DFT results

HSE06+D3(BJ) gives YGeTe3 (space group P-31m) (on the lattice of ScGeTe3) a computed minimum direct band gap of 0.995 eV.
HSE06 gives TaNa3SSe3 (space group R3m) a computed minimum direct band gap of 3.890 eV.
HSE06 gives CaCs2H2F2 (space group I4/mmm) (external pressure of 1 GPa) a computed minimum direct band gap of 4.569 eV.
r2SCAN predicts that NaAgCdSiS2Se2 (space group P1) has a computed minimum direct band gap of 1.886 eV.
HSE06 gives K2CO3 (space group P63/mcm) a computed minimum direct band gap of 6.023 eV.
PBEsol gives AlAgGeO4 (space group I-4) a computed minimum direct band gap of 1.872 eV.
In experiments on unstrained TaNO (C2/m), the smallest direct gap is 2.59 eV (powder, optical). HSE06 gives TaNO (space group C2/m) (-4.5% uniaxial strain along [001], other dimensions held) a computed minimum direct band gap of 3.587 eV.
GW (G0W0 from r2SCAN) predicts that Al2CuLiSe4 (space group I-4) has a computed minimum direct band gap of 2.876 eV.
evGW@r2SCAN gives ordered Mg0.75Hg0.25S (space group P-43m) a computed minimum direct band gap of 3.853 eV.
DD-r2SCANH predicts that MgGa2HfO6 (space group R3) has a computed minimum direct band gap of 6.727 eV.
r2SCAN+D3(BJ) gives NO2 (space group Im-3) (external pressure of 3 GPa) a computed minimum direct band gap of 3.059 eV.
rVV10 gives ordered Pb2MgS1.5Se1.5 (space group C2/m) (constrained to the Pb4Cd2S3Se3 lattice) a computed minimum direct band gap of 0.731 eV.
LDA predicts that PbCdSn4S2Te4 (space group Cm) has a computed minimum direct band gap of 0.501 eV.
CAM-B3LYP predicts that LaO2 (space group C2/m) has a computed minimum direct band gap of 9.030 eV.
Measurements on Mg2GeO4 (spinel, Fd-3m) find an optical gap of 5.1 eV (film, spectroscopic ellipsometry). HSE06@PBE predicts that γ-Mg2GeO4 (external pressure of 9 GPa) has a computed minimum direct band gap of 5.531 eV.
In the lab, In2O3 (cubic bixbyite, Ia-3) shows a band gap of 2.9 eV. r2SCAN-L predicts that In2O3 (space group R-3) has a computed minimum direct band gap of 1.442 eV.
QSGW predicts that ordered In0.25Al0.5Ga0.25As0.5Sb0.5 (space group Pm) has a computed minimum direct band gap of 1.134 eV.
When unstrained InSe (rhombohedral, R3m) is measured, the smallest direct gap is 1.35 eV. HSE06+D3 gives InSe (space group C2/m) (under biaxial strain of -1.5% in the (100) plane) a computed minimum direct band gap of 2.127 eV.
DD-RSH-CAM predicts that RbNaTeCl6 (space group P312) (-3.6% uniaxial strain along [1-100], other dimensions held) has a computed minimum direct band gap of 5.433 eV.
DD-RSH-CAM predicts that AuMgRbSe2 (space group P2/c) (constrained to the KMgAuSe2 lattice) has a computed minimum direct band gap of 4.065 eV.
DD-PBE0 gives CdAt3 (space group C2) a computed minimum direct band gap of 2.522 eV.
LDA (VWN) gives LaLiSTe (space group P3m1) a computed minimum direct band gap of 2.526 eV.
DD-RSH-CAM+SOC predicts that Au2SrSiSSe3 (space group P1) has a computed minimum direct band gap of 2.655 eV.
HISS gives ordered K0.5Na0.5BaBr3 (space group R3) a computed minimum direct band gap of 6.194 eV.
r2SCAN predicts that Ca5B3O9F (space group Cm) (uniaxial strain ε = +1.5% along [010]) has a computed minimum direct band gap of 4.896 eV.
Measurements on BN (hexagonal (h-BN), P63/mmc) find a smallest direct gap of 6.45 eV (film, doped, 300 K, photocurrent excitation spectroscopy). non-SCC DFTB+LJ (tight binding) predicts that h-BN (space group P63/mmc) (+1.5% shear, axes [11-20] and [1-100]) has a computed minimum direct band gap of 3.949 eV.
HSE06 gives Al4Ga2P3N3 (space group P3m1) a computed minimum direct band gap of 0.315 eV.
LDA (VWN) predicts that LiAgF2 (space group P63/mmc) has a computed minimum direct band gap of 1.910 eV.
HSE06 gives Ag2BaTe2 (space group I4/mmm) a computed minimum direct band gap of 1.547 eV.
HISS gives V6Pb2BaO18 (space group C2) (+4.5% shear, axes [001] and [010]) a computed minimum direct band gap of 4.754 eV, an energy relative to the unstrained structure of 1.930 meV atom⁻¹ and a τ of 0.921 GPa.
When BiSeBr (Pnma) is measured, the smallest direct gap is 1.54 eV (film, room-temperature photoluminescence peak). r2SCAN+D3(BJ)+SOC gives BiSeBr (space group P63mc) a computed minimum direct band gap of 0.767 eV.
r2SCAN gives ordered AlP0.5Sb0.5 (space group P3m1) (uniaxial strain ε = +1.5% along [11-20]) a computed minimum direct band gap of 0.589 eV.